MgTiCu4Ga2 (No. 123)
functional: r2SCAN
average volume per atom: 13.5 Å³ per atom

Na5AmO6 (No. 12)
functional: r2SCAN
average volume per atom: 12.6 Å³ per atom

Sr5PbO6 (No. 12)
functional: r2SCAN
average volume per atom: 17.2 Å³ per atom

LaPd3B (No. 99)
functional: r2SCAN
average volume per atom: 16.6 Å³ per atom
measured: LaPd3B (Pm-3m): volume 15.13 Å³/atom (diffraction)

C21H16N2O (No. 9)
functional: r²SCAN+rVV10
average volume per atom: 9.0 Å³ per atom

Cu3Zn2Ga (No. 65)
functional: r2SCAN
average volume per atom: 12.6 Å³ per atom

Sc5O6 (No. 12)
functional: r2SCAN
average volume per atom: 11.6 Å³ per atom

Na2PbNp3S8 (No. 160)
functional: r²SCAN+rVV10
average volume per atom: 27.6 Å³ per atom

Sc2GeAs (No. 63)
functional: r2SCAN
average volume per atom: 19.9 Å³ per atom

La12InSi5 (Immm)
functional: r2SCAN
average volume per atom: 30.8 Å³ per atom

LiTa3B8 (No. 191)
functional: r2SCAN
average volume per atom: 9.2 Å³ per atom

LaPd4Se2 (No. 136)
functional: r2SCAN
average volume per atom: 18.3 Å³ per atom

Mn2IrS4 (No. 91)
functional: r2SCAN
average volume per atom: 18.4 Å³ per atom

Ba4PoO6 (R-3c)
functional: r2SCAN
average volume per atom: 19.3 Å³ per atom

skutterudite Ge3Ir2Se3
functional: r2SCAN
average volume per atom: 19.9 Å³ per atom

Sc4Sb2TeSe (No. 10)
functional: r2SCAN
average volume per atom: 24.2 Å³ per atom

MgHfPt2 (No. 225)
functional: r2SCAN
average volume per atom: 17.0 Å³ per atom

Ba2VO4Cl (No. 57)
functional: r2SCAN
average volume per atom: 20.5 Å³ per atom

LaRuZn (No. 14)
functional: r2SCAN
average volume per atom: 21.2 Å³ per atom

Y3PdZn3 (No. 44)
functional: r2SCAN
average volume per atom: 22.1 Å³ per atom

La7Zn3N2 (Cmmm)
functional: r2SCAN
average volume per atom: 26.0 Å³ per atom

Ba2Ni5Sn4 (No. 12)
functional: r2SCAN
average volume per atom: 22.4 Å³ per atom

BaAu2Te2 (No. 141)
functional: r²SCAN+rVV10
average volume per atom: 34.5 Å³ per atom

K6OTe2 (No. 164)
functional: r²SCAN+rVV10
average volume per atom: 31.8 Å³ per atom

Ba2VS3F2 (Pnma)
functional: r2SCAN
average volume per atom: 23.1 Å³ per atom

K2Ba2US6 (No. 12)
functional: r²SCAN+rVV10
average volume per atom: 32.0 Å³ per atom

TlAgReCl6 (No. 163)
functional: r²SCAN+rVV10
average volume per atom: 28.1 Å³ per atom

LaMnFeSi2 (I-4m2)
functional: r2SCAN
average volume per atom: 17.7 Å³ per atom

CdThTeO6 (No. 163)
functional: r2SCAN
average volume per atom: 14.1 Å³ per atom

KAuHfTe3 (P21/m)
functional: r²SCAN+rVV10
average volume per atom: 29.8 Å³ per atom

Pt2MnAl (No. 139)
functional: r2SCAN
average volume per atom: 14.7 Å³ per atom

PdSi3P4 (No. 121)
functional: r2SCAN
average volume per atom: 18.3 Å³ per atom